Computed values

CuInSe2 [Pbam] | r2SCAN+rVV10 | mean atomic volume 24.2 Å³/atom; vs observed: CuInSe2 (I-42d): volume = 24.26 Å³/atom (diffraction)
monoclinic CuKO12U2V2 [Pc] | r2SCAN | mean atomic volume 16.9 Å³/atom